First-principles data

Within r²SCAN, BaPbIn2N2 in Imma is found to have a lowest zone-centre optic mode frequency (negative when imaginary) of -198.1 cm^-1. Hf2FeCoAl8 in I4/mmm was studied in MS0, where its formation energy per atom equals -0.3 eV atom⁻¹. Within mBEEF, V2TaSiC4 in P3m1 is found to have a density of states within about 0.2 eV of the Fermi energy of 0.563 states/eV per atom. black phosphorus (P) was studied in SCAN+rVV10, where its cell volume per atom equals 20 A^3/atom. In experiments on it, the volume is 19.03 Å³/atom (293 K, diffraction).